With PBE+U, we obtain for Ba1 Cr1 La1 O4 (Cmcm, No. 63) a cell parameter a of 5.607 Å, a length of lattice vector b of 12.83 Å and a unit-cell edge length c of 5.643 Å.

With DFT (LDA), we obtain for Co6 Ge6 Zr1 (P6/mmm, No. 191) (biaxial ε∥ = +1.6%, (11-20) plane) a cell parameter a of 4.995 Å, a unit-cell edge length c of 7.735 Å, a density of 8.868 g/cc, an average nearest-neighbour interatomic distance of 2.433 Å, a shortest center-to-vertex distance in the Co coordination polyhedron of 2.399 Å and a distance from cobalt to the furthest atom in its first coordination sphere of 2.591 Å. When unstrained Co6 Ge6 Zr1 (P6/mmm) is measured, a = 5.061, c = 7.808 Å (diffraction) and the density is 8.45 g/cm³.

With DFT (PBEsol), we obtain for BaTl2 (P63/mmc) a cell parameter a of 5.257 Å, a unit-cell edge length c of 8.349 Å, a density of 9.077 g/cc and an average nearest-neighbour interatomic distance of 3.246 Å.

Calculations on As1 In4 P2 Sb1 (Pmm2, No. 25) (uniaxial [010] strain of +1.5%) with DFT (PBE) yield a cell parameter a of 4.441 Å, a length of lattice vector b of 4.371 Å, a unit-cell edge length c of 12.27 Å, a density of 5.004 g/cc, an average nearest-neighbour interatomic distance of 2.659 Å and a shortest center-to-vertex distance in the Sb coordination polyhedron of 2.816 Å.

With PBE+D3(BJ), we obtain for montroydite (HgO) (Pnma, No. 62) a cell parameter a of 6.715 Å, a length of lattice vector b of 5.574 Å, a unit-cell edge length c of 3.620 Å, a density of 10.62 g/cc and an average nearest-neighbour interatomic distance of 2.066 Å. Measurements on it find a = 6.612, b = 5.52, c = 3.521 Å (on the paper's own axes) and a density of 11.1 g/cm³ (montroydite).

Calculations on hexagonal GeSb4Te7 (P-3m1) with rev-vdW-DF2 yield a cell parameter a of 4.310 Å, a unit-cell edge length c of 23.60 Å, a density of 6.357 g/cc, an average nearest-neighbour interatomic distance of 3.033 Å, a shortest center-to-vertex distance in the Sb coordination polyhedron of 3.025 Å and a distance from antimony to the furthest atom in its first coordination sphere of 3.195 Å. When GeSb4Te7 (P-3m1) is measured, a = 4.23, c = 23.82 Å (trigonal layered 147 phase, single crystal, 300 K, powder XRD) and the density is 6.503 g/cm³ (trigonal, calculated from lattice parameters).

Calculations on Ir2Au2Ga3Al3 (Pm) (+0.8% uniaxial strain along [001]) with DFT (LDA) yield a cell parameter a of 5.170 Å, a length of lattice vector b of 4.216 Å, a unit-cell edge length c of 7.411 Å, a density of 10.99 g/cc, an average nearest-neighbour interatomic distance of 2.510 Å and a shortest center-to-vertex distance in the Au coordination polyhedron of 2.469 Å.

With DFT (PBE), we obtain for GeSb2STe3 (Imm2) a cell parameter a of 5.948 Å, a length of lattice vector b of 6.054 Å, a unit-cell edge length c of 12.19 Å, a density of 5.532 g/cc and an average nearest-neighbour interatomic distance of 2.723 Å.

Calculations on Ga1 Si1 Zn2 (Fm-3m, No. 225) (under 12 GPa) with DFT (PBE) yield a cell parameter a of 6.162 Å, a density of 6.490 g/cc and an average nearest-neighbour interatomic distance of 2.668 Å.

Calculations on Al1 Ge2 O6 Ta1 (P4/mmm, No. 123) with DFT (PBEsol) yield a cell parameter a of 3.861 Å, a unit-cell edge length c of 7.661 Å, a density of 6.530 g/cc, an average nearest-neighbour interatomic distance of 2.011 Å, a shortest center-to-vertex distance in the O coordination polyhedron of 1.845 Å and a distance from oxygen to the furthest atom in its first coordination sphere of 1.985 Å.

Calculations on PtGe2 (Pnnm) with DFT (r2SCAN) yield a cell parameter a of 5.763 Å, a length of lattice vector b of 6.214 Å, a unit-cell edge length c of 2.972 Å, a density of 10.62 g/cc, an average nearest-neighbour interatomic distance of 2.506 Å and a shortest center-to-vertex distance in the Ge coordination polyhedron of 2.500 Å. In the lab, it shows a = 5.779, b = 6.197, c = 2.914 Å (diffraction, on the paper's own axes).

With DFT (PBEsol), we obtain for Ge3 N8 Si1 Sn2 (Cm, No. 8) (uniaxial [001] strain of -2.4%) a cell parameter a of 10.30 Å, a length of lattice vector b of 5.935 Å, a unit-cell edge length c of 5.857 Å, a density of 6.650 g/cc, an average nearest-neighbour interatomic distance of 1.936 Å and a shortest center-to-vertex distance in the N coordination polyhedron of 1.880 Å.

Calculations on Fe2 Lu1 O4 (C2/m, No. 12) with DFT (PBE) yield a cell parameter a of 5.867 Å, a length of lattice vector b of 3.433 Å, a unit-cell edge length c of 8.730 Å, a density of 6.829 g/cc, an average nearest-neighbour interatomic distance of 2.000 Å and a conventional unit cell angle β of 104.1 °. In the lab, Fe2 Lu1 O4 (C2/m) shows a = 5.956, b = 3.437, c = 8.643 Å (synchrotron X-ray and neutron powder diffraction, on the paper's own axes).

Calculations on Al3 Cd2 Ga1 S8 (C2, No. 5) with DFT (r2SCAN) yield a cell parameter a of 7.917 Å, a length of lattice vector b of 10.15 Å, a unit-cell edge length c of 7.916 Å, a density of 3.301 g/cc, an average nearest-neighbour interatomic distance of 2.299 Å and a conventional unit cell angle β of 90.00 °.

With DFT (LDA), we obtain for InGaAsSb (R3m) a cell parameter a of 4.268 Å, a unit-cell edge length c of 21.16 Å, a density of 5.688 g/cc, an average nearest-neighbour interatomic distance of 2.585 Å, a shortest center-to-vertex distance in the As coordination polyhedron of 2.557 Å and a distance from arsenic to the furthest atom in its first coordination sphere of 2.606 Å.

Calculations on NaHg2 (Fd-3m) (at 2.5 GPa) with DFT (PBEsol) yield a cell parameter a of 8.271 Å, a density of 9.958 g/cc, an average nearest-neighbour interatomic distance of 3.093 Å and an average Hg-site bond length (6 nearest neighbors) of 2.924 Å. Experimentally, NaHg2 (modified AlB2 type, P6/mmm) at ambient pressure has a density of 9.96 g/cm³ (X-ray density from lattice parameters).

With DFT (PBE), we obtain for Mn16 Pd7 Sc6 (Fm-3m, No. 225) a cell parameter a of 12.37 Å.

Calculations on Al1 Ga1 O6 W1 (P-421m, No. 113) (biaxial ε∥ = -1%, (001) plane) with DFT (PBE) yield a cell parameter a of 4.542 Å, a unit-cell edge length c of 8.908 Å, a density of 6.806 g/cc, an average nearest-neighbour interatomic distance of 1.917 Å, a shortest center-to-vertex distance in the Ga coordination polyhedron of 1.957 Å and a distance from gallium to the furthest atom in its first coordination sphere of 2.033 Å.

Calculations on Au1 In2 Sn2 (Aea2, No. 41) (biaxial ε∥ = +4.5%, (001) plane) with DFT (PBEsol) yield a cell parameter a of 6.559 Å, a length of lattice vector b of 6.838 Å, a unit-cell edge length c of 10.93 Å, a density of 8.999 g/cc, an average nearest-neighbour interatomic distance of 2.836 Å and a shortest center-to-vertex distance in the In coordination polyhedron of 2.845 Å.

Calculations on TiGeSi (Fdd2) (at 4.5 GPa) with DFT (PBE) yield a cell parameter a of 4.878 Å, a length of lattice vector b of 8.625 Å, a unit-cell edge length c of 8.355 Å, a density of 5.615 g/cc, an average nearest-neighbour interatomic distance of 2.569 Å and a shortest center-to-vertex distance in the Ti coordination polyhedron of 2.570 Å.

With DFT (PBE), we obtain for Ba1 O9 Pb2 Sn3 (P4/mmm, No. 123) (biaxial ε∥ = +3%, (001) plane) a cell parameter a of 4.273 Å, a unit-cell edge length c of 12.21 Å, a density of 7.833 g/cc, an average nearest-neighbour interatomic distance of 2.255 Å, a shortest center-to-vertex distance in the Sn coordination polyhedron of 2.021 Å and a distance from tin to the furthest atom in its first coordination sphere of 2.136 Å.

With PBE+D3(BJ), we obtain for Hf1 Pt1 S4 (P2/m, No. 10) (uniaxial [100] strain of -1%) a cell parameter a of 5.577 Å, a length of lattice vector b of 3.593 Å, a unit-cell edge length c of 5.871 Å, a density of 7.089 g/cc, an average nearest-neighbour interatomic distance of 2.441 Å and a shortest center-to-vertex distance in the Pt coordination polyhedron of 2.414 Å.

Calculations on Fe3 Mn1 (P-6m2, No. 187) with DFT (PBEsol) yield a cell parameter a of 2.436 Å, a unit-cell edge length c of 7.720 Å, a density of 9.315 g/cc and an average nearest-neighbour interatomic distance of 2.385 Å.

With DFT (PBEsol), we obtain for Ba2 O6 Ru1 Sn1 (P4/mmm, No. 123) (biaxial ε∥ = -1%, (001) plane) a cell parameter a of 3.972 Å, a unit-cell edge length c of 8.287 Å, a density of 7.500 g/cc, an average nearest-neighbour interatomic distance of 2.160 Å, a shortest center-to-vertex distance in the Sn coordination polyhedron of 1.986 Å and a distance from tin to the furthest atom in its first coordination sphere of 2.110 Å.